Calculated properties

We ran GFN1-xTB (tight binding) on S1 Se1 W1 in P-6m2 (4 + 4 superlattice) and found that its volume is 18 Å³ per atom.

When O6 Sn1 Sr2 Ti1 in R-3m (2 + 2 superlattice) is calculated with rigid-ion Morse (force field), the volume is 13 Å³ per atom.

We ran PET-OMat-S (machine-learned potential) on FeCoNi in Pmm2 (1 + 1 superlattice) and found that its volume is 11 Å³ per atom.

We ran PBE on Pt1 Rh1 in P4/mmm (1 + 1 superlattice) and found that its volume is 15 Å³ per atom.

When full-Heusler TiCo2Sn is calculated with PET-OMat-S (machine-learned potential), the volume is 14 Å³ per atom. Measurements on TiCo2Sn (Fm-3m) find a volume of 13.96 Å³/atom (diffraction).

We ran rigid-ion Morse (force field) on cubic BaTiO3 in Pm-3m and found that its volume is 13 Å³ per atom. In experiments on it, the volume is 12.86 Å³/atom (diffraction).

We ran PET-OMat-S+D3(BJ) (machine-learned potential) on Al1 B1 N1 P1 in P-6m2 and found that its volume is 14 Å³ per atom.

We ran PBEsol on ordered PbSnSeTe0.5S0.5 in P4/mmm (1 + 1 superlattice) and found that its volume is 28 Å³ per atom.

When Cu1 Fe1 Ni2 in P2/m is calculated with SevenNet-0 (machine-learned potential), the volume is 11 Å³ per atom.

When Co2 Ir1 Pt1 in C2/m is calculated with SevenNet-0 (machine-learned potential), the volume is 13 Å³ per atom.

We ran PBEsol on ordered ScTa0.5Nb0.5RuFe in Pma2 (2 + 2 superlattice) and found that its volume is 15 Å³ per atom.

We ran PBE on Pb2 Pt3 S1 Te1 in R3m and found that its volume is 24 Å³ per atom.

When Ba1 Hf1 O6 Sn1 Sr1 in P4/mmm (2 + 2 superlattice) is calculated with MACE-MPA-0 (machine-learned potential), the volume is 14 Å³ per atom.

We ran PBEsol on Ag3 Al3 Li2 in Pmmm (1 + 1 superlattice) and found that its volume is 16 Å³ per atom.

We ran LDA on ordered Mg0.25Cd0.25Zn0.5O in P-4m2 (2 + 2 superlattice) and found that its volume is 12 Å³ per atom.

When In1 P1 S1 Zn1 in R3m is calculated with PBEsol, the volume is 23 Å³ per atom.

We ran PBEsol on ordered Zr0.5Ti0.5 in P-3m1 (2 + 2 superlattice) and found that its volume is 20 Å³ per atom.

We ran PBEsol on Al3 As1 P2 in Cm and found that its volume is 21 Å³ per atom.

We ran PBE on SnHfO4 in Cmmm and found that its volume is 13 Å³ per atom.

We ran MACE-MPA-0 (machine-learned potential) on Ag1 Au1 in P4/mmm (3 + 3 superlattice) and found that its volume is 18 Å³ per atom.

We ran PBE on Pb4 Zn1 in Ccce and found that its volume is 30 Å³ per atom.

We ran r2SCAN on HfSn3Se4S4 in R-3m (2 + 2 superlattice) and found that its volume is 25 Å³ per atom.

We ran rev-vdW-DF2 on PdBrCl in Cc (1 + 1 superlattice) and found that its volume is 25 Å³ per atom.

We ran SCAN on ordered CaTe0.5Se0.5 in P4/mmm (1 + 1 superlattice) and found that its volume is 29 Å³ per atom.

We ran PBE on TiWSeS in P3m1 and found that its volume is 16 Å³ per atom.

When Al2AsP in P3m1 (3 + 3 superlattice) is calculated with r2SCAN, the volume is 22 Å³ per atom.

We ran Stillinger-Weber (force field) on ordered Cd0.25Zn0.75Se0.25S0.25Te0.5 in P3m1 (2 + 2 superlattice) and found that its volume is 26 Å³ per atom.

We ran r2SCAN on C2 Cs2 Pt1 in P-3m1 and found that its volume is 29 Å³ per atom. Measurements on it find a volume of 28.71 Å³/atom (diffraction).

When Ta1 V1 in Cmmm (3 + 3 superlattice) is calculated with PBE, the volume is 16 Å³ per atom.

When Al2 As2 Ga1 N2 Sb1 in P3m1 (2 + 2 superlattice) is calculated with PBE, the volume is 19 Å³ per atom.

We ran SevenNet-0 (machine-learned potential) on Be4 Cd1 Cu1 in F-43m and found that its volume is 10 Å³ per atom.

When Ag1 Au2 In1 in Pmm2 is calculated with PET-MAD-S 1.6 (machine-learned potential), the volume is 19 Å³ per atom.